{"compound": "Gd2CI", "space_group": "P63/mmc", "method": "DFT (r2SCAN)", "ρ_calc [g/cc]": 7.98, "signed distance to the hull of all other phases (positive above) [meV atom⁻¹]": -65, "crystal binding energy relative to isolated atoms [eV/atom]": 5.13, "DOS at the Fermi level [per eV per atom]": 0.26}
{"compound": "Li2CaGeO4", "space_group": "Pmn21", "method": "DFT (r2SCAN)", "ρ_calc [g/cc]": 3.49, "signed distance to the hull of all other phases (positive above) [meV atom⁻¹]": 13, "crystal binding energy relative to isolated atoms [eV/atom]": 5.00}
{"compound": "HfGdH4", "space_group": "P4/mmm", "method": "DFT (r2SCAN)", "magnetic moment [μB/atom]": 1.19}
{"compound": "TaGaSr2O6", "space_group": "C2/m", "method": "r²SCAN+rVV10", "magnetic moment [μB/atom]": 0.00}
{"compound": "Li2Fe2P3O11", "space_group": "Cm", "method": "r²SCAN+U", "volume [Å^3/atom]": 10.9}
{"compound": "HgTlSi7As", "space_group": "P3m1", "method": "r²SCAN+rVV10", "volume [Å^3/atom]": 22.9}
{"compound": "MnLi4H6", "space_group": "Im-3m", "method": "DFT (r2SCAN)", "ρ_calc [g/cc]": 1.48, "signed distance to the hull of all other phases (positive above) [meV atom⁻¹]": 43, "crystal binding energy relative to isolated atoms [eV/atom]": 2.46}
{"compound": "ordered Cs0.5Rb0.5SCN", "space_group": "P1", "method": "DFT (r2SCAN)", "volume [Å^3/atom]": 26.0}
{"compound": "CsBeVO4", "space_group": "P-3m1", "method": "r²SCAN+rVV10", "magnetic moment [μB/atom]": 0.00}
{"compound": "Be3Tl2S4", "space_group": "Ibam", "method": "r²SCAN+rVV10", "volume [Å^3/atom]": 19.0}
{"compound": "SrLiP", "space_group": "P63/mmc", "method": "HSEsol", "calculated minimum vertical gap between the valence and conduction bands [eV]": 2.10, "ρ_calc [g/cc]": 3.23, "signed distance to the hull of all other phases (positive above) [meV atom⁻¹]": -77}
{"compound": "Tl3SbS3", "space_group": "R3m", "method": "r²SCAN+rVV10", "shear modulus G [GPa]": 11, "Young's modulus of elasticity [GPa]": 29}
{"compound": "Sr2GeS4", "space_group": "P21", "method": "DFT (r2SCAN)", "volume [Å^3/atom]": 27.1}
{"compound": "MoNb2TaS8", "space_group": "Cm", "method": "r²SCAN+rVV10", "E_form [eV/atom]": -1.15}
{"compound": "LiBO2", "space_group": "I-42d", "method": "r²SCAN, harmonic", "softest optical mode frequency at the Γ point (r2SCAN, negative for an unstable mode) [cm-1]": 307, "maximum Γ-point phonon frequency ω_max (r²SCAN, no non-analytic term correction) [cm-1]": 969, "min. cell-doubling phonon freq. (r2SCAN, imaginary as negative) [cm-1]": 158, "frequency of the most unstable phonon mode from r2SCAN (negative, or 0 if all modes are stable) [cm-1]": 0, "maximum phonon frequency (r2SCAN) [cm-1]": 1211, "average phonon frequency ⟨ω⟩ calculated with r2SCAN [cm-1]": 613}
{"compound": "Cs2InBSe5", "space_group": "Cc", "method": "DFT (r2SCAN)", "volume [Å^3/atom]": 33.7}
{"compound": "Cs2NaOsO6", "space_group": "Fmm2", "method": "DFT (r2SCAN)", "E_form [eV/atom]": -1.41}
{"compound": "BeLiN", "space_group": "P213", "method": "hybrid DFT (HSE06)", "calculated bandgap [eV]": 4.38}
{"compound": "La2RuRhGe2", "space_group": "P-4m2", "method": "DFT (r2SCAN)", "ρ_calc [g/cc]": 7.87, "signed distance to the hull of all other phases (positive above) [meV atom⁻¹]": 14, "crystal binding energy relative to isolated atoms [eV/atom]": 5.42, "DOS at the Fermi level [per eV per atom]": 0.53}
{"compound": "NiHoC2", "space_group": "Amm2", "method": "DFT (r2SCAN)", "volume [Å^3/atom]": 11.8, "expt.": "volume = 11.90 Å³/atom (diffraction)"}
{"compound": "Y2MgSe4", "space_group": "Fd-3m", "method": "r²SCAN+rVV10", "weight loss as selenium in the first decomposition step [%]": 5.3}
{"compound": "Ir4Ru3Fe", "space_group": "Cmmm", "method": "DFT (PBE)", "volume [Å^3/atom]": 13.9}
{"compound": "CaPtC2N2", "space_group": "Amm2", "system": "compare: mixture", "method": "RPBE", "GGA-RPBE atomic volume [Å^3/atom]": 20.81, "E_form (GGA-RPBE) [eV/atom]": -0.363}
{"compound": "CrFe2O3F3", "space_group": "P-3", "method": "r²SCAN+U", "remark": "the magnetic order is undecided", "highest magnetic moment on any atom [μ_B]": 4.02, "volume magnetization μ0M [T]": 0.34, "magnetic energy difference ΔE = E_other − EFM (lowest-energy other order) [meV per magnetic atom]": -136}
{"compound": "HfK2Se3", "space_group": "Cmcm", "method": "DFT (PBE)", "volume [Å^3/atom]": 33.2}
{"compound": "CoMo2N3", "space_group": "P-31m", "method": "DFT (r2SCAN)", "E_form [eV/atom]": -0.40}
{"compound": "RhNi4La", "space_group": "Cmmm", "method": "DFT (r2SCAN)", "E_form [eV/atom]": -0.29}
{"compound": "Na3As-type Na3P", "method": "LAK", "E_form [eV/atom]": -0.47, "expt.": "formation enthalpy = -32 kcal/mol (Na3As type)"}
{"compound": "BaN2", "space_group": "Pa-3", "method": "DFT (PBE)", "E_form [eV/atom]": -0.31, "expt.": "BaN2 (C2/c): formation enthalpy = -41 kcal/mol (298 K)"}
{"compound": "BeHPO4·2H2O", "space_group": "P1", "method": "r²SCAN+rVV10", "magnetic moment [μB/atom]": 0.00}
{"compound": "Ga4CsAs3S2", "space_group": "P-4m2", "method": "hybrid DFT (HSE06)", "calculated bandgap [eV]": 1.62}
{"compound": "Co2VO8As", "space_group": "Amm2", "method": "r²SCAN+U", "magnetic moment [μB/atom]": 0.00}